We ran PBE+U on CdMnTiO4 in Imma and found that its a-axis lattice constant is 6.183 angstrom, its lattice parameter b is 6.280 angstrom and its lattice parameter c is 9.232 angstrom.
When SrAgSF in P4/nmm is calculated with r2SCAN, the a-axis lattice constant is 4.070 angstrom, the lattice parameter c is 9.110 angstrom, the mass density is 5.425 g/cc and the average nearest-neighbor distance ⟨d$_{NN}$⟩ is 2.585 angstrom. Experimentally, it has a = 4.059 Å.